Q: What does r2SCAN meta-GGA give for Pd2Si (space group P63/mmc)?
A: The atomic volume is 14.2 Å^3/atom.
As measured, Pd2Si (P-62m) has a volume of 13.94 Å³/atom (diffraction).

Q: What does HLE17 give for Al4GaPAs4 (space group Imm2, No. 44)?
A: The hole effective mass (harmonic mean over directions) is 0.282 mₑ.

Q: What does HSEsol give for Kr (space group P63/mmc, No. 194) (at 2 GPa)?
A: The calculated minimum direct band gap is 8.666 eV and the hole effective mass (harmonic mean over directions) is 1.537 mₑ.
Measurements on Kr (solid, Fm-3m) at ambient pressure find a band gap of 11.6 eV (single crystal).

Q: What does GGA-PBEsol give for Fe2LaSi (space group P63/mmc, No. 194)?
A: The magnetization M is 0.58 μB/atom.

Q: What does MS-PBEl give for PtIrCa2O6 (space group P-3m1, No. 164)?
A: The calculated band gap Eg is 0.00 eV.

Q: What does TASK give for Bi2Cu3K2Rb (space group R-3m, No. 166)?
A: The calculated band gap Eg is 1.76 eV.

Q: What does r2SCAN meta-GGA give for VCoO4 (space group Cmmm, No. 65) (-2% biaxial strain in the (100) plane)?
A: The a-axis lattice constant is 6.218 Å, the cell length b is 6.122 Å, the length of lattice vector c is 2.772 Å, the crystal density is 5.473 g/cc, the mean nearest-neighbour (NN) spacing is 1.844 Å and the distance from oxygen to the closest atom in its first coordination shell is 1.833 Å.

Q: What does HSE06 hybrid DFT give for In2Ga3P5 (space group Cm) (+1.2% uniaxial strain along [010])?
A: The atomic volume is 22.5 Å^3/atom.